Computed values

RbZnLuBr6 [P312]
functional: DFT-HSE06
theoretical E_gap: 4.62 eV

ordered Na0.5Li1.5BF5 [C2/m], +1% biaxial strain parallel to (001), zero out-of-plane strain
functional: GW (G₀W₀@HSE06)
theoretical E_g (direct): 12.56 eV

B2 Hf1 Zr2 [C2/m]
functional: HSE12s
theoretical E_gap: 0.00 eV

ordered Cs0.5K1.5S [P-4m2]
functional: DFT-HSE06
lowest optical-branch frequency at the BZ center (negative for an imaginary mode): 52.19 cm^-1

InGaZnO4 [R3m], at 2.5 GPa
functional: DFT-PBEsol
remark: without LO-TO splitting
top zone-centre optical mode: 640 cm^-1

K3 S2 Sb1 Se2 [Fmm2]
functional: WC
remark: doubtful: it includes the strain energy of another functional's geometry
enthalpy of formation: -0.87 eV atom⁻¹

Co1 Ni4 Pd1 [P3m1], uniaxial strain ∥ [11-20]: +2.4%
functional: DFT-r2SCAN
remark: without LO-TO splitting
top zone-centre optical mode: 286 cm^-1

La2YCd [P4/mmm]
functional: DFT-PBEsol
average electron speed at the Fermi level: 2.851 10⁵ m/s
Voigt–Reuss–Hill shear modulus: 21.26 GPa
isotropic Young's modulus in the Voigt–Reuss–Hill (VRH) scheme: 54.54 GPa
C11: 66.59 GPa
C12: 18.36 GPa
C13: 36.11 GPa

Heusler VRu2Si, at 5 GPa
functional: DFT-HSE06
remark: not the ground state; without LO-TO splitting
top zone-centre optical mode: 309 cm^-1

Heusler ScPd2Sn
functional: DFT (LDA)
theoretical E_gap: 0.00 eV
measured: band gap = 0 eV (a metal, no gap)

rock-salt CaO [Fm-3m], -1% biaxial strain in the (111) plane
functional: DD-RSH-CAM
theoretical E_gap: 6.96 eV
measured: unstrained CaO (Fm-3m): band gap = 7.0 eV

In1 Ni6 Sc3 Zn2 [Immm]
functional: SevenNet-0 (machine-learned potential)
enthalpy of formation: -0.45 eV atom⁻¹

Mo1 Si2 Zr3 [Fmm2]
functional: DFT-PBEsol
volume per atom: 17.4 Å3/atom

Ga2 In1 Mg9 [P4/mmm]
functional: DFT-r2SCAN
enthalpy of formation: -0.09 eV atom⁻¹

Ca1 O6 Sc2 Zr1 [R3], at 2.5 GPa
functional: DFT-r2SCAN
lattice parameter a: 5.456 Å
cell length c: 14.34 Å
density: 4.276 g/cc
nearest-neighbor distance averaged over all atoms: 2.074 Å
smallest first-neighbour distance of oxygen: 2.029 Å
d_max from O to its first coordination shell: 2.456 Å

WRh3 [Pm-3m]
functional: PBEsol+DMFT
theoretical E_gap: 0.00 eV

C1 N2 Ta3 Ti3 [P3m1]
functional: PET-OMAD-S (machine-learned potential)
volume per atom: 12.7 Å3/atom

C3 Hf1 Ta1 V1 [Imm2]
functional: AM05
D(E) averaged from about 0.2 eV below to about 0.2 eV above E_F: 0.379 states/eV per atom

Fe1 Ga2 Si1 [P6_3/mmc], ε_biax = -3.6% in the (0001) plane
functional: WC
volume per atom: 12.9 Å3/atom

In3NAs2 [P3m1], +2% biaxial strain in the (10-10) plane
functional: SCAN
theoretical E_gap: 0.00 eV

1T-HfSe2 [P-3m1]
functional: r²SCAN+D3(BJ)
remark: doubtful
lattice thermal conductivity in the c direction at room temperature: 1.827 W/m·K

alpha-SnS [Pnma], -1.5% biaxial strain in the (001) plane
functional: DFT-r2SCAN
volume per atom: 25.3 Å3/atom
measured: unstrained SnS (Pnma): volume = 24.54 Å³/atom (diffraction)

C1 Hf3 O2 [Immm]
functional: DFT-HSE06
volume per atom: 12.1 Å3/atom

Co1 Ge1 Si1 [P2_1/m]
functional: DFT-r2SCAN
theoretical E_gap: 0.00 eV

Al1 In1 Mg3 S6 [R3m]
functional: PET-OMat-S+D3(BJ) (machine-learned potential)
remark: without LO-TO splitting
top zone-centre optical mode: 446 cm^-1

Ga2S2Se [Imm2]
functional: BEEF-vdW
enthalpy of formation: -0.68 eV atom⁻¹

Lu2 S2 Se1 [Immm]
functional: WC
volume per atom: 24.9 Å3/atom

N6 Sr1 [Fddd]
functional: DFT-PBEsol
volume per atom: 14.7 Å3/atom

K1 Rb1 S1 [P4_2/mmc]
functional: DFT-r2SCAN
direction-averaged hole mass m_h (harmonic mean): 2.676 mₑ

ordered In0.25Al0.75P0.5As0.5 [Amm2], uniaxial strain ∥ [100]: +3.6%
functional: DFT-PBEsol
ΔE vs. the undeformed cell: 8.956 meV/atom
tension-positive uniaxial stress: 3.464 GPa

Se1 Sr9 Te2 [C2/m]
functional: DFT-PBEsol
remark: without LO-TO splitting
top zone-centre optical mode: 130 cm^-1

Ba1 Cd1 O1 Po1 [P6_3mc], ε_biax = +0.75% in the (10-10) plane
functional: PET-MAD-S 1.6 (machine-learned potential)
volume per atom: 29.3 Å3/atom